Calculated properties

triclinic CuAlCOCl₄ (P-1, No. 2), ε = +1% along [100], all other strain components zero | PET-OMat-S+D3(BJ) (machine-learned potential) | energy relative to the unstrained cell: 0.537 meV/atom | uniaxial stress, positive in tension: 0.089 GPa
monoclinic lead germanide (Pb₂Ge₃) (C2/m, No. 12) | PBEsol | density of states within about 0.2 eV of the Fermi level: 0.170 states/eV per atom | shear modulus (Hill average): 20.38 GPa | Young's modulus (Hill average): 53.13 GPa | Poisson's ratio (Hill average): 0.303 | longitudinal speed of sound in a polycrystal: 3.186 km/s | transverse speed of sound in a polycrystal: 1.693 km/s
cubic ruthenium palladium arsenide (RuPdAs) (F-43m, No. 216) | PBEsol (remark: without LO-TO splitting) | highest zone-center phonon: 247 cm-1
Cs2TiBr6 (Fm-3m) | PBEsol | lowest optical phonon at the zone centre (negative if imaginary): 37.02 cm⁻¹ | mean electronic relative permittivity: 4.111 | long-wavelength refractive index (mean over directions): 2.027 | birefringence (extraordinary less ordinary index): 0.000
orthorhombic gadolinium carbide (Gd₃C) (Immm, No. 71) | PBEsol | bulk modulus: 50 GPa
BN (F-43m), -2.4% uniaxial strain along [001] | r2SCAN (remark: without LO-TO splitting) | highest zone-center phonon: 1070 cm-1 [lab value: unstrained BN (zinc blende (cubic), F-43m): highest zone-centre phonon = 1056 cm⁻¹ (Raman scattering)]
tetragonal Cd₂GeSiAs₄ (I-4, No. 82) | r2SCAN | calculated band gap: 0.59 eV
tetragonal Li₂AcBS₄ (I-42m, No. 121) | r²SCAN+D3(BJ)-ATM | electron effective mass: 0.44 m_e